Calculated properties

## orthorhombic copper silicide Cu5Si2 (Cmcm, #63)
r2SCAN results
net magnetization: 0.0 μB/atom

## (10-13)-oriented hexagonal gadolinium zinc germanide GdZnGe surface (P6_3/mmc, #194)
r2SCAN results
surface energy γ: 1.3 J m-2

## cubic ordered Hf0.25Zr0.75C (Pm-3m, #221), dilute Cu impurity
r2SCAN results
solution energy of Cu: 2.24 eV
E_sol(Cu) at the solubility limit: 2.27 eV
ΔV per Cu atom: 10.1 Å^3
change in heat of solution ΔH_sol on going from the elemental reference to saturation: 0.03 eV

## monoclinic copper magnesium nickel oxide Cu15Mg8NiO32 (C2/m, #12)
r²SCAN+U results
ΔH_f: -1.2 eV per atom

## (100)-oriented cubic magnesium zinc nitride Mg3ZnN surface (Pm-3m, #221)
r2SCAN results
remark: on the Mg2N side of (100), N next to Mg, H to Mg and N
r2SCAN NH3* dissociation barrier: 0.57 eV
ΔE‡_diss from NH3(g) (r²SCAN): 0.02 eV
transition-state (TS) energy for NH3 splitting at the r2SCAN level: 0.02 eV

## hexagonal potassium zinc phosphide KZnP (P6_3/mmc, #194)
an optimally tuned hybrid (PBE-based) results
tuned short-range exact-exchange mixing parameter: 23.8 %
spatial spread of the Wannier orbital on which the hybrid functional is tuned: 3.56 Å²

## (001)-oriented tetragonal CsTi2OSe2 surface (P4/mmm, #123)
r2SCAN results
surface energy γ: 0.3 J m-2

## rhombohedral Y-Co compound Y2Co17 (R-3m, #166), point defect Vac_{Y}^0, Y-rich regime
r2SCAN results
ΔE_f: 4.2 eV

## Li5Bi (R-3m)
r2SCAN results
net magnetization: 0.0 μB/atom

## ScAlTe3 (Cmc21)
rev-vdW-DF2 results
ΔH_f: -0.8 eV per atom

## cubic ordered Mg0.75Hg0.25S (P-43m, #215), point defect Be_{i}
the study of a defect (r²SCAN, against HSE06's band edges, with one trapped carrier's self-interaction removed) results
defect formation energy E_f (E_F at midgap, most favorable chemical potentials): 1.04 eV
energy to form the interstitial from its elemental reservoir at a mid-gap Fermi level: -0.92 eV

## orthorhombic Ba-Mg-Ga compound BaMg4Ga2 (Cmmm, #65)
r2SCAN results
volume per atom: 25 Å^3/atom

## CdZn2S3 (Cc)
an optimally tuned hybrid (PBE-based) results
tuned short-range exact-exchange mixing parameter: 31.0 %
spatial spread of the Wannier orbital on which the hybrid functional is tuned: 2.81 Å²

## tetragonal LaCrAsO (P4/nmm, #129)
r2SCAN results
maximum local magnetic moment: 3.09 μ_B
saturation magnetization: 0.00 T
absolute value of the spin polarization at E_F: 0.00 %
lowest energy among non-FM spin configurations, referenced to FM: -171 meV per magnetic atom
measured: ordered moment = 1.568 μB (for Cr, 295 K, neutron powder diffraction at room temperature)

## orthorhombic CaTiO3 (Pnma), interstitial H
the study of a defect (r²SCAN, against HSE06's band edges) results
defect formation energy E_f (E_F at midgap, most favorable chemical potentials): 0.21 eV

## TiVO3 (R-3), (0001) surface, slab: large
r2SCAN results
E_ads(H) from r2SCAN: -0.39 eV
E_ads(N) from r2SCAN: -0.28 eV
r²SCAN adsorption energy difference ΔE_H* − ΔE_N*: -0.109 eV

## Ag2GeTeO6 (R3)
HSE06 results
volume per atom: 13 Å^3/atom

## (010)-oriented triclinic Cu15Hg8ReSi8Te24S8 surface (P1, #1)
r²SCAN+rVV10 results
surface energy γ: 0.4 J m-2

## inverse spinel MgIn2S4 (Imma, #74)
r2SCAN results
ion-clamped dielectric constant (r²SCAN): 6.21

## cubic ordered Mg0.75Zn0.25O (Pm-3m, #221)
r2SCAN results
shear elastic modulus: 119 GPa
modulus of elasticity: 290 GPa

## monoclinic iron oxide FeO (C2/c, #15)
r²SCANh results
ΔH_f: -1.5 eV per atom
measured: FeO (Fm-3m): formation enthalpy = -271.9 kJ/mol (298 K)

## (10-12)-oriented hexagonal Sc-Fe-Al compound Sc2Fe3Al surface (P6_3/mmc, #194)
r2SCAN results
work function: 3.4 eV

## (211)-oriented tetragonal barium strontium titanium oxide Ba3SrTi4O12 surface (I4mm, #107)
r2SCAN results
remark: may be polar
surface energy γ: 2.0 J m-2

## monoclinic ordered Ga0.25Al0.75N (Pm, #6)
PBE0 results
net magnetization: 0.0 μB/atom